compound; space group; system; expt.; theory; result
Zn6HgTe7 (zinc mercury telluride); R3m, no. 160; -; -; DFT (LDA); formation energy -0.2 eV atom⁻¹
Ba2CaMoO6; Fm-3m; -; a = 8.38 Å; DFT (r2SCAN); "cell length a 8.403 Å; ρ 5.673 g/cm3; mean nearest-neighbour distance 2.169 Å"
Mn-Co-Ni compound Mn3CoNi4; Cmmm, no. 65; -1.6% biaxial strain in the (001) plane; -; DFT (PBE); cell volume per atom 12 A^3/atom
Al4 As1 P2 Sb1; Pmm2, no. 25; -; -; PET-OMat-S (machine-learned potential); cell volume per atom 24 A^3/atom